First-principles data

We ran PBE on Ba2EuSbO6 in Fm-3m and found that its net magnetic moment μ is 0.60 μB/atom.

We ran BLYP on skutterudite rhodium triarsenide and found that its compression modulus is 95 GPa. When it is measured, the bulk modulus is 130 GPa (skutterudite).

We ran r2SCANh on marcasite chromium diantimonide and found that its characteristic Debye temperature Θ is 292 K. When CrSb2 (Pnnm) is measured, the Debye temperature is 281 K (orthorhombic marcasite, single crystal, calorimetric, heat capacity).

When CsYCdSe3 in Cmcm, No. 63 is calculated with PBE0, the volume is 32.3 Å³/atom. Measurements on it find a volume of 30.91 Å³/atom (153 K, diffraction).

We ran PBEsol on NaClO3 in P213 and found that its E_f is -0.76 eV per atom. When NaClO3 (P213) is measured, the formation enthalpy is -359 kJ/mol (298 K).

When cobalt monoboride in Pnma, No. 62 is calculated with rev-vdW-DF2, the lattice parameter along the a axis is 5.144 Å, the cell parameter along the b axis is 3.059 Å and the unit-cell parameter c is 3.901 Å. In experiments on it, a = 5.25, b = 3.042, c = 3.956 Å (powder X-ray diffraction, on the paper's own axes).

When AlB2-type zirconium diboride in P6/mmm, No. 191 is calculated with HSEsol, the aggregate shear modulus is 261 GPa, the polycrystalline elastic modulus E is 588 GPa, the ν_iso is 0.125, the C11 is 624 GPa, the C12 is 55.6 GPa and the C13 is 128 GPa. In the lab, it shows a shear modulus of 225 GPa (298 K, common value for TiB2, ZrB2 and HfB2), a Young's modulus of 500 GPa (298 K, common value for TiB2, ZrB2 and HfB2), a Poisson's ratio of 0.11 (polycrystal), a C11 of 567.8 GPa (single crystal, 300 K), a C12 of 57 GPa (hexagonal) and a C13 of 120.5 GPa (single crystal, 300 K).

When tetragonal CsO2 in I4/mmm is calculated with r2SCAN, the E_f is -0.94 eV per atom. In experiments on CsO2 (I4/mmm), the formation enthalpy is -286 kJ/mol (298 K, Kubaschewski thermochemical tables).

When Tl-2212 (Tl2212) is calculated with r2SCANh, the spin magnetic moment of Cu is 0.60 μB.

We ran optB86b-vdW on antiperovskite MgNi3C and found that its spin magnetic moment of Ni is 0.00 μB.

When EuBiW2O9 in Pnma is calculated with r2SCAN+D4, the net magnetic moment μ is 0.46 μB/atom.

When goslarite (ZnSO4·7H2O) is calculated with vdW-DF3-opt2, the lattice parameter along the a axis is 6.677 Å, the cell parameter along the b axis is 11.820 Å and the unit-cell parameter c is 11.946 Å.

We ran PBE+D3 on Ba2ZnSi2O7 in C2/c, No. 15 and found that its static relative permittivity is 9.7. Experimentally, it has a static permittivity of 8.09 (polycrystal, microwave measurement at 12.5 GHz).

We ran rev-vdW-DF2 on magnesiochromite (magnesium chromite) and found that its spin magnetic moment of Cr is 2.33 μB. Measurements on it find an ordered moment of 2.63 μB (for Cr, 4.2 K).

When orthorhombic silver niobium oxide in Pbcm, No. 57 is calculated with vdW-DF-cx, the E_f is -1.94 eV per atom.

We ran r2SCAN+D4 on dilithium tetraborate in I41cd, No. 110 and found that its aggregate shear modulus is 46.9 GPa, its polycrystalline elastic modulus E is 103 GPa, its ν_iso is 0.102, its C11 is 136 GPa, its C12 is -5.2 GPa and its C13 is 26.4 GPa. Experiment gives Li2B4O7 (I41cd) a C11 of 135 GPa (single crystal, constant electric field), a C12 of 3.57 GPa (tetragonal (4mm), single crystal) and a C13 of 30 GPa (single crystal).

We ran vdW-DF3-opt2 on sodium hexatitanate in C2/m, No. 12 and found that its calculated band gap is 3.03 eV. In the lab, Na2Ti6O13 (C2/m) shows a band gap of 3.5 eV (powder).

When rutile germanium oxide is calculated with BLYP, the compression modulus is 180 GPa. In the lab, GeO2 (P42/mnm) shows a bulk modulus of 265 GPa (rutile).

When A15 Mo3Ga in Pm-3n is calculated with HSE06, the lattice parameter along the a axis is 4.908 Å. Measurements on Mo3Ga (Pm-3n) find a = 4.943 Å (β-W type).

We ran PET-MAD (a learned potential that was trained on r2SCAN), at its own relaxed structure and not DFT's on HfAu in P4/nmm, No. 129 and found that its E_f is -0.56 eV per atom.

When Cs3Cu2I5 in Pnma, No. 62 is calculated with r2SCAN+rVV10, the volume is 41.3 Å³/atom. In experiments on Cs3Cu2I5 (Pnma), the volume is 42.61 Å³/atom (diffraction).

We ran LAK on α-iron sesquioxide in R-3c, No. 167 and found that its calculated band gap is 1.93 eV. In experiments on it, the band gap is 2.1 eV (hematite, n-type).

When zincblende zinc(II) sulfide is calculated with LAK, the E_f is -1.08 eV per atom. Experiment gives it a formation enthalpy of -202.9 kJ/mol (sphalerite, 298 K).

We ran BLYP on hexagonal close-packed thulium and found that its compression modulus is 44 GPa. Experimentally, it has a bulk modulus of 44.5 GPa (hcp, 300 K).